Calculated properties

Within PBEsol, L12 Ni₃Fe (remark: without LO-TO splitting) is found to have a highest-frequency Γ mode without LO–TO splitting of 286 cm-1.

barium strontium titanium oxide (Ba₂SrTi₃O₉) in No. 123 (ε_[001] = -0.5%, uniaxial) was studied in PBE, where its cell length a equals 3.997 Å, its c lattice constant equals 11.91 Å, its ρ_calc equals 5.668 g/cm^3, its mean nearest-neighbour distance equals 2.149 Å, its shortest bond length from O to its first coordination sphere equals 1.937 Å and its longest O–neighbour distance in the first coordination sphere equals 2.014 Å.

cadmium hafnium oxide (Cd₂HfO₄) in No. 55 was studied in PBE, where its ρ_calc equals 8.218 g/cm^3, its mean nearest-neighbour distance equals 2.147 Å, its cell length a equals 5.562 Å, its length of lattice vector b equals 10.49 Å, its c lattice constant equals 3.238 Å and its avg. NN distance at the Hf site (6 neighbors) equals 2.115 Å.

HfSiO₄ in No. 3 was studied in LAK, where its theoretical electronic band gap equals 4.96 eV. When HfSiO4 (amorphous) is measured, the band gap is 6.0 eV.

Within LDA, FeCoNi2B2 in Fmm2 (+0.75% shear strain between [100] and [010]) is found to have a total magnetic moment per atom of 0.57 μB per atom.

Within PBEsol, ordered Sn₁.₅Ge₀.₅SiN₄ in No. 6 is found to have a cell volume per atom of 13.4 A^3/atom.

PtOS in No. 65 was studied in PBE, where its ρ_calc equals 9.104 g/cm^3, its mean nearest-neighbour distance equals 2.155 Å, its cell length a equals 6.492 Å, its length of lattice vector b equals 7.847 Å, its c lattice constant equals 3.482 Å and its mean radius of the first coordination shell around the platinum site equals 2.092 Å.

Within PBE+U, nickel bismuth oxide (Ni₅BiO₈) in No. 166 is found to have a cell length a of 5.986 Å and a c lattice constant of 15.47 Å.

Within optB88-vdW, ordered Zr₀.₅Ti₀.₅S₂ in No. 164 (shear strain of +3.6% between the [0001] and [1-100] directions) is found to have an E_strained − E_unstrained of 1.091 meV/atom and a τ of 0.434 GPa.

Within r2SCAN+rVV10, GeO in No. 64 is found to have a ρ_calc of 5.038 g/cm^3, a mean nearest-neighbour distance of 1.934 Å, a cell length a of 4.445 Å, a length of lattice vector b of 4.736 Å, a c lattice constant of 11.10 Å and an avg. NN distance at the Ge site (4 neighbors) of 2.143 Å.

Within PBE, W3MoO12 in Pmm2 is found to have a theoretical electronic band gap of 0.36 eV.

Within LDA, TiVMnFe in P4mm (at 2.5 GPa) is found to have a mean magnitude of the group velocity on the Fermi surface of 3.449 10⁵ m/s.

Bi₂SbS₃ in No. 164 was studied in LDA, where its cell volume per atom equals 23.0 A^3/atom.

Within PBE, potassium lanthanum tin oxide (KLaSn₂O₆) in No. 38 ((010) in-plane biaxial strain of -2%) is found to have a theoretical min. direct gap of 1.932 eV.

Within GLLB-SC, MgO in Fm-3m (+1.5% uniaxial strain along [110]) is found to have a theoretical min. direct gap of 7.789 eV. In experiments on unstrained MgO (rock-salt, Fm-3m), the band gap is 7.8 eV (approximate).

Within GFN1-xTB (tight binding), ordered Si₀.₃₇₅Ge₀.₆₂₅ in No. 6 ((010) in-plane biaxial strain of -1%) is found to have a cell volume per atom of 23.1 A^3/atom.

A7 Sb (ε_[11-20] = +2%, uniaxial) was studied in PBE, where its cell volume per atom equals 31.8 A^3/atom. Measurements on unstrained Sb (R-3m) find a volume of 29.96 Å³/atom (4 K, diffraction).

intermetallic PtFeCo₃Ni₃ in No. 99 was studied in r2SCAN+rVV10, where its density of electronic states g(E) within roughly 0.2 eV on either side of the Fermi level equals 0.895 states/eV per atom, its near-EF spin polarization equals -67.02 % and its maximum site-projected spin moment equals 2.965 μB.

calcium zinc oxide (Ca₂ZnO₃) in No. 187 was studied in PBE0@PBE, where its theoretical electronic band gap equals 3.67 eV.

silver copper chloride (AgCuCl₂) in No. 156 ((0001) in-plane biaxial strain of +3.6%) was studied in GFN1-xTB (tight binding), where its E_strained − E_unstrained equals 9.620 meV/atom and its average in-plane normal stress (+ tensile, − compressive) equals 1.843 GPa.

Within PET-OMat-S (machine-learned potential), hafnium silicide (HfSi) in No. 65 (in the unit cell of TiSi) is found to have a lowest ω_opt(Γ) (< 0 if imaginary) of 156.6 cm-1.

Within PW91, a two-dimensional (2D) nanosheet of GeSb₂Se₄ (remark: doubtful) is found to have a CBM depth below vacuum of 4.81 eV.

Within LDA, ordered Ca₀.₅Sr₀.₅TiO₃ in No. 225 is found to have a ρ_calc of 4.697 g/cm^3, a mean nearest-neighbour distance of 2.077 Å, a cell length a of 7.673 Å and an avg. NN distance at the Ca site (12 neighbors) of 2.713 Å.

calcium lanthanum chromium oxide (CaLaCrO₄) in No. 63 was studied in r²SCAN, where its maximum site-projected spin moment equals 2.740 μB.